How well do first-principles methods describe K3Sb4O10(BO3) (P-1)?

### Volume
| source | value | notes |
|---|---|---|
| r2SCAN | 14.35 Å³/atom | calculated |
| experiment | 14.25 Å³/atom | diffraction |